Crystal  Symmetry  Case  observed  Functional  Theoretical band gap [eV]
Sn<sub>4</sub>Se<sub>7</sub>S  R3m, rhombohedral  -  -  DFT-PBE  0.4
CuSnO<sub>2</sub>  P4mm, tetragonal  -  -  PBE+U  0.0
3R-WS2  R3m  sheet, 4 layers  WS2 (R3m): optical gap = 2.0 eV (nanostructure, 1 layer, 295 K, photoluminescence)  PBE+D3(BJ)  1.0
Ni<sub>4</sub>Pd(10-11) slab  R-3m, rhombohedral  8.9 Å slab  -  DFT-r2SCAN  0.0
chromium tribromide (CrBr<sub>3</sub>)  R-3, rhombohedral  sheet, 2-layer stack  bulk CrBr3 (R-3): optical gap = 1.68 eV (4.2 K, optical absorption)  DFT-HSE06  3.0
vacancy-ordered double perovskite Cs2SnBr6  Fm-3m  (111) surface, 12.5 Å film  -  HSE06@PBE  2.7
galena (lead sulfide)  -  (001) surface plane, 11.7 Å slab  bulk PbS (Fm-3m): band gap = 0.41 eV (bulk)  HSE06@PBE  1.5
PdSr<sub>2</sub>O<sub>3</sub>  Immm, orthorhombic  -  -  HSE06@PBE  1.9
germanium telluride (GeTe)  -  (11-20) film, about 13 Å thick, with cadmium in place of the outermost germanium  -  DFT-HSE06  0.9
InAlPAs  Cm  -  -  HSE06@PBE  2.0
TiHfC<sub>2</sub>  P4/mmm, tetragonal  -  -  DFT-PBE  0.0
AlGa<sub>3</sub>O<sub>6</sub>  Cm, monoclinic  -  Al0.5Ga1.5O3 (alloy, monoclinic beta, C2/m): band gap = 5.15 eV (film, XPS energy loss onset)  HSE06@PBE  4.6